compound & space group & case & experiment & method & remark & result \\
\hline
Co2Gd4Mg3 & P2/m & - & - & r2SCAN meta-GGA & - & shear elastic modulus 23 GPa; Young modulus 58 GPa \\
MgZr2N3 & Pnma & - & - & the RPA on formation and cohesion (on r²SCAN's orbitals) & from hcp Zr & RPA formation energy -1.64 eV atom⁻¹ \\
Ag2Pd3S(110) surface & P4132 & - & - & r2SCAN meta-GGA & - & surface formation energy 1.01 J/m^2 \\
Rh & Fm-3m & (111) surface, slab: large & - & the study of adsorption in HSE06 (starting from r²SCAN's structures) & - & adsorption energy E_ads of CO calculated with the HSE06 hybrid functional -2.07 eV \\
Cu5SbY12 & Immm & - & - & r2SCAN meta-GGA & - & total magnetic moment per atom 0.00 Bohr magnetons per atom \\
β-tantalum oxide nitride & P21/c & interstitial Ni atom (Ni_i) & - & the study of a defect (r²SCAN, against HSE06's band edges) & - & defect formation energy at mid-gap under the most favorable growth conditions 2.09 eV; midgap interstitial formation energy E_form relative to the elemental phase 2.09 eV \\
O8Ti3Zn2 & P63mc & - & - & HSE06 hybrid DFT & - & total magnetic moment per atom 0.00 Bohr magnetons per atom \\
As2Ca2Mn2O & C2/m & - & - & r2SCAN meta-GGA & - & shear elastic modulus 35 GPa; Young modulus 89 GPa \\
HP-bismuth trioxide & - & - & - & r2SCAN meta-GGA & - & DOS effective mass of electrons mde 0.34 m0; hole DOS mass 2.72 m0; smallest splitting between the lowest and next conduction bands near the conduction band minimum 0.32 eV; electron effective mass in the lightest direction 0.33 m0; maximum directional electron effective mass 0.39 m0; energy separation between the CBM and the opposite-spin conduction band edge 0.00 eV \\
MgSb4Te7 & P-3m1 & - & - & optB86b-vdW & - & cell volume per atom 31.7 Å³/atom \\
Cu3GeSe4 & I-42m & - & - & r2SCAN meta-GGA & - & shear elastic modulus 26 GPa; Young modulus 69 GPa \\
La2MgIn3 & Fmmm & - & - & r²SCAN+rVV10 & - & cell volume per atom 27.9 Å³/atom \\
FeSi-type RuSi & P213 & - & - & r2SCAN meta-GGA & - & total magnetic moment per atom 0.00 Bohr magnetons per atom \\
X1-lanthanum monosilicate & - & - & - & r2SCAN meta-GGA & - & B0 101 GPa \\
O9Te4 & R-3 & - & volume = 13.97 Å³/atom (diffraction) & HSE06+D3 & - & cell volume per atom 13.8 Å³/atom \\
FePd9Ti2 & P4/mmm & - & - & r2SCAN meta-GGA & - & cell volume per atom 14.7 Å³/atom \\
Ru5Rh & Cm & dilute In solute & - & r2SCAN meta-GGA & - & E_sol(In) 0.60 eV; heat of solution of indium at its solubility limit 1.60 eV; V(cell with one In solute) − V(pristine cell) 5.9 Å³ \\
Ir11W(0001) surface & P-3m1 & - & - & r2SCAN meta-GGA & - & electron work function 5.40 eV \\
Tb2Rh3Sn5 & Cmc21 & - & - & r2SCAN meta-GGA & - & cell volume per atom 21.1 Å³/atom \\
GaO3Ta & R-3 & - & - & HSE06 hybrid DFT & - & theoretical Eg^dir 2.71 eV \\
GaO32Sn15(011) surface & Fmmm & - & - & r2SCAN meta-GGA & - & surface formation energy 1.38 J/m^2 \\
La2MoO6 & I41/acd & - & optical gap = 3.65 eV (at an unstated temperature, by reflection spectroscopy, on a powder) & HSE06 hybrid DFT & - & theoretical bandgap 3.91 eV \\
aluminium monoxycarbide & P63mc & - & - & G0W0 from r²SCAN & - & theoretical G0W0 band gap 3.09 eV \\
CrNbSe5 & P21/m & - & - & r²SCAN+rVV10 & - & exfoliation energy E_exf (dispersion term omitted) 8.6 meV Å⁻² \\